Calculated properties

## In2Po5 in C2/m, monoclinic, sheet, thickness of 2 layers
HSE06+D3 results
calculated lowest direct band-gap energy E_dir: 1.409 eV

## (11-20)-oriented Hg4Se2Te3Zn surface in R3m, rhombohedral, d_slab = 4.4 Å
DFT (PBEsol) results
calculated lowest direct band-gap energy E_dir: 1.396 eV

## SeTeZr in C2/m, monoclinic, sheet, thickness of 2 layers
HSE06+D3(BJ) results
calculated lowest direct band-gap energy E_dir: 0.535 eV

## (110)-oriented As3Ga2In surface in C222_1, orthorhombic, d_slab = 11.0 Å
HSE06 hybrid DFT results
calculated lowest direct band-gap energy E_dir: 1.604 eV

## In4NP3, (11-20) film, about 10 Å thick
DFT-LDA results
calculated lowest direct band-gap energy E_dir: 0.540 eV

## BiScTe3 in R3m, rhombohedral, sheet, thickness of 2 layers
SOGGA results
calculated lowest direct band-gap energy E_dir: 0.408 eV

## (100)-oriented Al2As4In3P surface in Imm2, orthorhombic, d_slab = 8.3 Å
N12-SX results
calculated lowest direct band-gap energy E_dir: 2.012 eV

## F4Tl2Zn in I4/mmm, tetragonal
optB86b-vdW results
calculated lowest direct band-gap energy E_dir: 3.705 eV

## (101)-oriented Pb2SeTe surface in I4_1/amd, tetragonal, d_slab = 11.2 Å
DFT-LDA results
calculated lowest direct band-gap energy E_dir: 0.704 eV
experiment: bulk PbSe0.5Te0.5 (alloy, Fm-3m): band gap 0.3 eV (300 K, optical gap)

## (010)-oriented BeTe2Zn surface in Cm, monoclinic, d_slab = 10.3 Å
WC results
calculated lowest direct band-gap energy E_dir: 2.098 eV

## (100)-oriented Al5P2Sb3 surface in I-4m2, tetragonal, d_slab = 4.2 Å
HSE12s results
calculated lowest direct band-gap energy E_dir: 1.769 eV

## Mo2S10W3 in Cm, monoclinic, sheet, layer number N = 1
DFT-LDA results
calculated lowest direct band-gap energy E_dir: 1.764 eV

## Cs2F5OV in I4mm, tetragonal
HSE06 hybrid DFT results
calculated lowest direct band-gap energy E_dir: 4.920 eV

## N3Sc2Y in Pmmn, orthorhombic
r2SCAN meta-GGA results
calculated lowest direct band-gap energy E_dir: 0.406 eV

## Bi4Sb2SeTe8 in Cm, monoclinic, sheet, layer number N = 1
sX-LDA results
calculated lowest direct band-gap energy E_dir: 1.242 eV

## BaBiLi in P6_3/mmc, hexagonal
revTPSS results
calculated lowest direct band-gap energy E_dir: 0.650 eV

## AlGa2InO6 in C2/c, monoclinic
LDA (VWN) results
calculated lowest direct band-gap energy E_dir: 2.101 eV

## (11-20)-oriented AgAuK2Te2 surface in P-6m2, hexagonal, d_slab = 4.7 Å
WC results
calculated lowest direct band-gap energy E_dir: 2.008 eV

## CdSn3Se4 in R-3m
HISS results
calculated lowest direct band-gap energy E_dir: 0.265 eV

## (010)-oriented CuGaSe3Zn surface in Cm, monoclinic, d_slab = 7.9 Å
HSE06 hybrid DFT results
calculated lowest direct band-gap energy E_dir: 2.317 eV

## (101)-oriented ClNTh surface in P4/nmm, tetragonal, d_slab = 10.5 Å
HSE12+SOC results
calculated lowest direct band-gap energy E_dir: 4.413 eV

## (010)-oriented Al2As3Ga3Sb2 surface in Cm, monoclinic, d_slab = 8.3 Å
HSE06 hybrid DFT results
calculated lowest direct band-gap energy E_dir: 1.659 eV

## Lu2TlF7 in Cmmm, (100) surface, 13.7 Å film
HSE06 hybrid DFT results
calculated lowest direct band-gap energy E_dir: 6.660 eV

## Cl2NbSe2 in P-1, triclinic, sheet, thickness of 2 layers
HSE06+D3 results
calculated lowest direct band-gap energy E_dir: 2.078 eV

## LaCO in C2/m, (010) surface, 5.9 Å film
r2SCAN meta-GGA results
calculated lowest direct band-gap energy E_dir: 3.216 eV

## (010)-oriented Li2O surface in Pnma, orthorhombic, d_slab = 9.3 Å
HSE12s results
calculated lowest direct band-gap energy E_dir: 3.882 eV

## Mo2SeTe3 in P2/m, monoclinic, sheet, thickness of 4 layers
HSE06 hybrid DFT results
calculated lowest direct band-gap energy E_dir: 1.410 eV
mh* (harmonic average over directions): 1.822 m0

## S7Sn4Te in P3m1, trigonal, sheet, thickness of 2 layers
GW (G0W0 from r2SCAN) results
calculated lowest direct band-gap energy E_dir: 1.858 eV

## SrMgZn2Si2 in P-3m1, (11-20) surface, 4.2 Å film
HSE06 hybrid DFT results
calculated lowest direct band-gap energy E_dir: 0.468 eV

## YMoN3 in Pmc21
GW (G0W0 from PBEsol) results
calculated lowest direct band-gap energy E_dir: 2.517 eV

## (010)-oriented LiNaTe surface in Pnma, orthorhombic, d_slab = 6.8 Å
DFT-LDA results
calculated lowest direct band-gap energy E_dir: 1.983 eV

## (100)-oriented PRuS surface in P2_1/c, monoclinic, d_slab = 10.7 Å
GW (G0W0 from r2SCAN) results
calculated lowest direct band-gap energy E_dir: 1.087 eV